Calculated properties

## CrCl2 (Pnnm)
hybrid DFT (HSE06) results
calculated min. direct gap: 3.93 eV

## rock-salt CaTe (#225), on the r2SCAN+rVV10 structure
r2SCAN+rVV10 with independent particles and HSE06's gap, where absorption reaches 1 per μm results
remark: by direct transitions alone, 1.22 eV above the indirect gap
calculated Eg,opt: 3.51 eV
measured: optical gap 4.1 eV

## monoclinic Zn2MoO4(TeO3) (#4)
vdW-DF2 results
cell parameter a: 5.280 Å
unit cell dimension b: 8.823 Å
unit-cell parameter c: 7.496 Å
interaxial angle β: 100.21 °

## KAg2SbS3 (P-1)
r2SCAN+D3 results
cell parameter a: 6.720 Å
unit cell dimension b: 9.325 Å
unit-cell parameter c: 10.824 Å
unit-cell parameter α: 90.44 °
interaxial angle β: 93.28 °
unit-cell parameter γ: 90.82 °

## orthorhombic K2SO4
vdW-DF2 results
cell parameter a: 7.540 Å
unit cell dimension b: 5.862 Å
unit-cell parameter c: 10.198 Å
measured: a = 7.429, b = 5.73, c = 10.01 Å (100 K, diffraction, on the paper's own axes)

## BeAlSiO4(OH) (P21/c)
PBEsol, at 300 K with vibrations, on the crystal relaxed again in that results
cell volume per atom: 8.8 A^3/atom
measured: volume 8.67 Å³/atom (diffraction)

## rock-salt CsF (Fm-3m)
PET-OMATPES (a learned potential that was trained on r2SCAN), at its own relaxed structure and not DFT's results
cell volume per atom: 27.2 A^3/atom
measured: volume 27.11 Å³/atom (diffraction)

## Fe2P-type Ni2P
DFT (r2SCAN) results
cohesive energy per atom: 4.72 eV per atom